DFT results

tetragonal lead tellurite by HSE06 => calculated least direct gap 4.13 eV
AgCdAsO4 in Fdd2 by at 0 K, r2SCAN => largest clamped Pockels coefficient r 0.76 pm/V, clamped n³r over the permittivity along the field in the best direction 0.53 pm/V, largest clamped n³r 5.8 pm/V
Pt4Sn3Sb2Se3 in R3 by r2SCAN => density 10.38 g/cm³, cohesive energy 4.36 eV/atom
Nb2BAs in P63/mmc by r2SCAN => resistivity at 300 K 32.0 μΩ cm
PaRuSn in C2/m by r2SCAN => spin polarisation of the current, negative for the minority spin 0.0 %, lowest plasma frequency of any direction 0.38 eV, highest plasma frequency of any direction 0.49 eV, resistivity times mean free path 479.3 10⁻¹⁶ Ω m², resistivity times mean free path, along the best axis 367.9 10⁻¹⁶ Ω m², resistivity times mean free path, along the worst axis 588.2 10⁻¹⁶ Ω m²
Na4LiAlS4 in I222 by HSE06 => energy of formation -1.32 eV per atom
K2NbO3F in I4mm by r2SCAN+rVV10 => net moment 0.00 μB per atom
SrAlHO2 in P4/mmm by r2SCAN => calculated band gap 4.24 eV
GeSi2N4 in Fd-3m by HSE06 => energy of formation -0.74 eV per atom
Pd2Sb2S5 in P-3m1 by r2SCAN => volume 20.7 Å³ per atom
anatase-type tantalum oxynitride by r2SCAN+rVV10 => calculated band gap 1.91 eV [lab value: TaON (P21/c): band gap 2.5 eV (approximate value)]
BaMgSn3 in Pnma by r2SCAN => energy of formation -0.43 eV per atom
K2BaSnSe4 in I-42m by r2SCAN => energy of formation -1.39 eV per atom
NaZn2Ge2 in I4/mmm by PBE => density 5.04 g/cm³, energy above competing phases -13 meV/atom, cohesive energy 2.25 eV/atom, states at Fermi level 0.22 per eV per atom
Zr3NiO in Cmcm by PBEsol => rise of pressure for each kelvin at fixed volume and 300 K by PBEsol 3.97 MPa/K, absolute value of the change of pressure for each kelvin at fixed volume and 300 K by PBEsol 3.97 MPa/K
fresnoite (Ba2TiSi2O8) by r2SCAN, for one domain at 0 K => size of the longitudinal piezoelectric coefficient d along c 7.5 pC/N
ThMgSn in I4/mmm by PBEsol => resistivity at 300 K 23.2 μΩ cm
In2Se3 in Cc by r2SCAN+rVV10 => hole mass in the heaviest direction 4.39 mₑ, holes' distance to the next band at their edge 0.20 eV, electrons' least distance to the next band, among the states near their edge 0.87 eV, holes' least distance to the next band, among the states near their edge 0.13 eV, distance from the electrons' edge to the other spin's 0.00 eV, distance from the holes' edge to the other spin's 0.00 eV
CNOF5 in Pm by the Bethe-Salpeter equation for an X-ray absorption spectrum (on r2SCAN's bands) => cross-section at the first peak of the N K edge by the Bethe-Salpeter equation 8.198 Mb
Hf2AsS2 in R-3m by r2SCAN => lowest plasma frequency of any direction 0.85 eV, highest plasma frequency of any direction 4.29 eV, root-mean-square Fermi velocity 5.76 10⁵ m/s, resistivity times mean free path 23.0 10⁻¹⁶ Ω m², resistivity times mean free path, along the best axis 15.6 10⁻¹⁶ Ω m², resistivity times mean free path, along the worst axis 383.6 10⁻¹⁶ Ω m²
Rb6TlPb8 in R-3 by r2SCAN => net moment 0.00 μB per atom
K2AsP2 in Fmmm by r2SCAN+rVV10 with independent particles and HSE06's gap => electronic permittivity by independent particles 6.97, spread of the onset of absorption between polarisations 0.49 eV, absorption coefficient at 589 nm 27.08 per μm
Pd5TlAs in P4/mmm by r2SCAN => energy of formation -0.38 eV per atom
Cs2SnI2Cl2 in Fmm2 by DD-r2SCANH with spin-orbit coupling => calculated band gap 2.77 eV [lab value: Cs2SnI2Cl2 (I4/mmm): optical gap 2.62 eV]